DFT results

GaSb3S3Te3 (space group No. 6), uniaxial strain ∥ [010]: -1.5%, transverse dimensions constant; r2SCAN+rVV10; calculated band gap 0.00 eV
wurtzite-derived Mg2PN3, +1.2% biaxial strain parallel to (100); DFT-PBEsol; hole effective mass m_h* harmonically averaged over directions 1.173 mₑ; elastic strain energy 2.611 meV/atom; avg. in-plane stress (+ = tension) 3.374 GPa
GaB5P6 (space group No. 156); SevenNet-l3i5 (machine-learned potential); atomic volume 12.8 A^3/atom
rock-salt PbTe (space group Fm-3m), +2.4% shear strain between [110] and [001]; HISS; calculated E_g^dir 1.252 eV; elastic strain energy 1.049 meV/atom; shearing stress 0.410 GPa [experimental value: unstrained PbTe (rocksalt, Fm-3m): smallest direct gap 0.32 eV (300 K, direct)]
B3P2As (space group No. 25), at 4 GPa; evGW@r2SCAN; calculated band gap 1.96 eV
Ca2HfTiO6 (space group No. 87), at 6 GPa; DFT-PBEsol; atomic volume 11.5 A^3/atom
C3Si7 (space group No. 8), +1.6% biaxial strain parallel to (001); DFT-r2SCAN; largest C–ligand distance in the first coordination shell 2.034 Å; lattice strain perpendicular to the (001) planes -0.860 %
GeSe (space group No. 194); DFT-r2SCAN; atomic volume 22.6 A^3/atom [experimental value: GeSe (Pnma): volume 22.57 Å³/atom (diffraction)]
CoAu5 (space group No. 123), -0.75% biaxial strain parallel to (001); DFT-PBEsol; lattice strain perpendicular to the (001) planes 1.223 %
WPd6Au2 (space group C2/m); DFT-HSE06; E_form -0.06 eV atom⁻¹
Ag4WO5 (space group No. 87), -1% biaxial strain parallel to (001); GAM; atomic volume 15.3 A^3/atom
Zr2WGe6 (space group No. 21); TM (remark: doubtful: the cell isn't fully relaxed); atomic volume 16.5 A^3/atom